| Crystal | Space group | Case | Functional | Remark | Result | experimental value |
|---|---|---|---|---|---|---|
| iron niobium oxide FeNbO₄ | No. 65 | (010) surface plane, 13.4 Å thick film | PBEsol | not the ground state; doubtful | D(E) averaged from about 0.2 eV below to about 0.2 eV above EF 0.251 states/eV per atom; spin polarisation in the vicinity of the Fermi level -25.67 % | - |
| hafnium zirconium oxide HfZr₃O₈ | No. 71 | vanadium substituting for Zr (site 1 of 2), substituted fraction x = 1/6 | vdW-DF-cx | - | computed largest energy gap near the Fermi level 1.215 eV; computed highest occupied to lowest unoccupied eigenvalue gap 0.000 eV | - |
| CGeSi₂ | No. 160 | Al_Si center (next to 1 Ge and 3 Si), substituted fraction x = 1/14 | GFN1-xTB (tight binding) | - | D(E) averaged from about 0.4 eV below to about 0.4 eV above EF 0.239 states/eV per atom | - |
| Al₃AsInP₂Sb | No. 25 | - | PBEsol | - | mean bond length at the Al site for 4-fold coordination 2.482 Å | - |
| CuZnS2 | P3m1 | (11-20) surface, 3.7 Å film | PBEsol | - | surface energy 0.49 J/m^2 | - |
| cubic GeTe | - | (100) surface plane, 6.0 Å thick film | PBEsol | - | VBM depth below vacuum 4.05 eV | - |
| hafnium platinum sulfide HfPt₂S₆ | No. 12 | - | PBE+D3(BJ) | - | lattice constant a 17.83 Å; unit cell dimension b 3.576 Å; cell length c 5.460 Å; volumetric mass density 7.263 g/cc; mean nearest-neighbor separation 2.417 Å; β (conventional cell) 91.58 ° | - |
| zinc-blende CdTe | No. 216 | (110) surface plane, 11.7 Å thick film | PET-OMat-S (machine-learned potential) | - | surface energy 0.19 J/m^2 | - |
| indium gallium nitride InGaN₂ | No. 8 | - | PBE | - | lattice constant a 12.48 Å; unit cell dimension b 3.388 Å; cell length c 5.909 Å; volumetric mass density 6.389 g/cc; mean nearest-neighbor separation 2.023 Å; β (conventional cell) 117.8 ° | - |
| C₂SiSn | No. 186 | - | PBE | - | CBM effective mass 0.35 m_e | - |
| alpha-GeSe | No. 62 | 2D slab, 2L | GLLB-SC | - | computed smallest valence-to-conduction band gap at the same k-point 1.695 eV | GeSe (Pnma): smallest direct gap 1.52 eV (nanostructure, 4 layers, diffuse reflectance) |
| Al₅As₃P₂ | No. 160 | (112̄0) surface plane, 4.0 Å thick film | HSE06 | - | computed energy band gap 2.85 eV | - |